DFT (PBEsol) run on alpha-Mg3Bi2 in P-3m1 finished: bulk modulus = 40 GPa [observed: bulk modulus 38.4 GPa (resonant ultrasound spectroscopy)]
r2SCAN0 run on fcc Ca finished: bulk modulus = 17 GPa [observed: bulk modulus 18.4 GPa (0 K)]
rVV10 run on hcp Tb finished: bulk modulus = 42 GPa [observed: bulk modulus 38.7 GPa (α, 298 K)]
HSEsol run on orthorhombic CuFe2S3 finished: bulk modulus = 70 GPa [observed: bulk modulus 55.3 GPa (orthorhombic cubanite, single crystal, 300 K, single-crystal X-ray compression)]
SCAN run on C in Fd-3m finished: bulk modulus = 467 GPa [observed: bulk modulus 443 GPa (diamond)]
DFT (PBEsol) run on chalcopyrite ZnGeP2 in I-42d finished: bulk modulus = 83 GPa [observed: bulk modulus 79 GPa (energy-dispersive x-ray diffraction in a diamond anvil cell)]
optB86b-vdW run on HgIn2Te4 in I-42m, tetragonal finished: bulk modulus = 28 GPa [observed: bulk modulus 29.9 GPa (defect stannite, single crystal, ultrasonic pulse superposition)]
BLYP run on perovskite EuTiO3 in Pm-3m, cubic finished: bulk modulus = 167 GPa [observed: bulk modulus 180.9 GPa (cubic perovskite, powder, 300 K, high-pressure x-ray diffraction)]
HSE06 hybrid DFT run on chalcopyrite AgGaS2 in I-42d, tetragonal finished: bulk modulus = 65 GPa [observed: bulk modulus 60 GPa (chalcopyrite)]
DFT (PBE) run on hcp Re in P63/mmc finished: bulk modulus = 367 GPa [observed: bulk modulus 372 GPa (298 K, isothermal)]
PBE0, Reuss's bound, as under hydrostatic pressure run on BaFeSi4O10 in P4/ncc finished: bulk modulus = 82 GPa [observed: bulk modulus 62 GPa (gillespite I (tetragonal), single crystal, isothermal, static compression)]
rVV10 run on half-Heusler ErPdBi finished: bulk modulus = 80 GPa
r2SCAN meta-GGA run on orthorhombic CrAs finished: bulk modulus = 103 GPa
r2SCAN+rVV10 run on CuAu-type NbIr finished: bulk modulus = 283 GPa [observed: bulk modulus 301 GPa (CuAu type)]
HSEsol run on clausthalite (PbSe) finished: bulk modulus = 56 GPa [observed: bulk modulus 48.5 GPa]
PBE, Reuss's bound, as under hydrostatic pressure run on rhombohedral Sb in R-3m finished: bulk modulus = 31 GPa [observed: bulk modulus 42 GPa (trigonal)]